{"compound": "KLaO2", "space_group": "R-3m", "method": "PET-OMat-S (machine-learned potential)", "V/N [A^3/atom]": 19.0, "expt.": "volume = 18.49 Å³/atom (diffraction)"}
{"compound": "KSnSb", "space_group": "P63mc", "method": "PBEsol", "V/N [A^3/atom]": 35.8, "expt.": "volume = 35.89 Å³/atom (diffraction)"}
{"compound": "AlAs (aluminium arsenide)", "system": "under biaxial strain of +0.8% in the (111) plane", "method": "PET-MAD-S 1.6 (machine-learned potential)", "V/N [A^3/atom]": 23.2, "expt.": "unstrained AlAs (F-43m): volume = 22.67 Å³/atom (diffraction)"}
{"compound": "zinc-blende ZnO", "method": "r2SCAN", "V/N [A^3/atom]": 11.9, "expt.": "ZnO (P63mc): volume = 11.90 Å³/atom (293 K, diffraction)"}
{"compound": "La4Bi3Sb", "space_group": "Pm-3m", "method": "PBEsol", "V/N [A^3/atom]": 34.8}
{"compound": "CsCl-type PdCa", "method": "PBEsol", "V/N [A^3/atom]": 20.9}
{"compound": "RuAgCu2", "space_group": "P4/mmm", "method": "r2SCAN", "V/N [A^3/atom]": 13.5}
{"compound": "BH3 (boron trihydride)", "space_group": "Pm-3m", "method": "PET-OMat-S (machine-learned potential)", "V/N [A^3/atom]": 5.5, "expt.": "BH3 (P21/c): volume = 9.92 Å³/atom (diffraction)"}